Calculated properties

- monoclinic hafnia (space group P21/c, No. 14), biaxially strained by -1.5% in the (100) plane: MACE-MPA-0 (machine-learned potential) V/N 11.5 A^3/atom [experiment: unstrained HfO2 (P21/c): volume 11.53 Å³/atom (diffraction)]
- InGaNSb (space group P3m1, No. 156), biaxially strained by -1% in the (0001) plane: LDA V/N 20.7 A^3/atom